Simulation summary

potassium nitride (KN$_3$) (P4/mmm) / LDA / volume: 15.6 Å³ per atom [expt.: KN3 (I4/mcm): volume = 16.62 Å³/atom (diffraction)]
rubidium gold sulfide (RbAuS$_2$) (P4/mbm) / GGA-PBEsol / elastic constant C44: 10.01 GPa / Poisson's ratio (Hill average): 0.285 / longitudinal speed of sound in a polycrystal: 2.818 km/s / transverse speed of sound in a polycrystal: 1.544 km/s / elastic Debye temperature: 173.0 K
thallium sodium indium fluoride (Tl$_2$NaInF$_6$) (I4/m) / r²SCAN / bulk modulus: 48 GPa
Ag2 Ge1 S4 Sr1 (I222), in the BaAg$_2$GeS$_4$ lattice / HISS+SOC (remark: doubtful) / calculated band gap: 2.13 eV [expt.: unstrained Ag2 Ge1 S4 Sr1 (tetragonal): band gap = 1.73 eV]
Li2PbSe3 (Imm2) / LAK (remark: doubtful) / hole mass (harmonic mean over directions): 0.775 m_e
Fr3 S1 Te1 (P$\bar{6}$) / GGA-PBEsol / mean electron mass: 0.24 electron masses
Ge2 Hf1 O8 Ti1 (Cm) / GGA-PBEsol / lowest optical phonon at the zone centre (negative if imaginary): 97.17 cm⁻¹
Ag2 S1 Se2 Sn1 (Cmc2$_1$) / PET-MAD-S 1.6 (machine-learned potential) / shear modulus (Hill average): 8.95 GPa / Young's modulus (Hill average): 24.97 GPa / Poisson's ratio (Hill average): 0.395 / longitudinal speed of sound in a polycrystal: 3.074 km/s / transverse speed of sound in a polycrystal: 1.279 km/s / elastic Debye temperature: 144.4 K
intermetallic HfLu$_2$Au (P4/mmm) / PET-OMat-S (machine-learned potential) / energy of formation: -0.39 eV per atom
Cl1 F6 Rb1 (R$\bar{3}$m) / GGA-PBEsol / hole mass (harmonic mean over directions): 4.898 m_e / shear modulus (Hill average): 5.61 GPa / Young's modulus (Hill average): 14.78 GPa / elastic constant C11: 21.83 GPa / elastic constant C12: 9.68 GPa
manganese platinum nickel nitride (MnPtNi$_2$N) (P4/mmm) / GGA-PBEsol / density of states within about 0.4 eV of the Fermi level: 1.000 states/eV per atom / shear modulus (Hill average): 87.92 GPa / Young's modulus (Hill average): 235.2 GPa / elastic constant C11: 390.1 GPa / elastic constant C12: 181.1 GPa / elastic constant C13: 159.3 GPa
SnSe2O6 (P21/c), +1.2% biaxial strain in the (100) plane / r²SCAN / lowest optical phonon at the zone centre (negative if imaginary): 26.69 cm⁻¹
Al7 Bi3 P2 Sb2 (R3m) / r²SCAN / density: 4.782 g/cm³ / mean distance to the nearest neighbour: 2.566 Å / lattice constant a: 4.279 Å / lattice constant c: 73.68 Å / mean distance from the Bi site to its 4 nearest neighbours: 2.693 Å
CaMgSe2 (Cmcm) / GGA-PBEsol / mean electronic relative permittivity: 5.761 / long-wavelength refractive index (mean over directions): 2.400
intermetallic MnPt (Pmma) / HSE06 / volume: 15.3 Å³ per atom [expt.: MnPt (P4/mmm): volume = 14.66 Å³/atom (diffraction)]
Nb (Fddd) / r²SCAN (remark: without LO-TO splitting) / top optical phonon: 226 cm⁻¹